Simulation summary

PBE0 run on potassium nonahydridorhenate (P-62m) finished: volume = 12.2 Å3/atom [experiment: volume = 12.30 Å³/atom (diffraction)]
rev-vdW-DF2 run on delafossite copper indium oxide (R-3m) (remark: without LO-TO splitting) finished: top zone-centre optical mode = 640 cm^-1 [experiment: highest zone-centre phonon = 678 cm⁻¹ (3-layer polytype, powder, Raman)]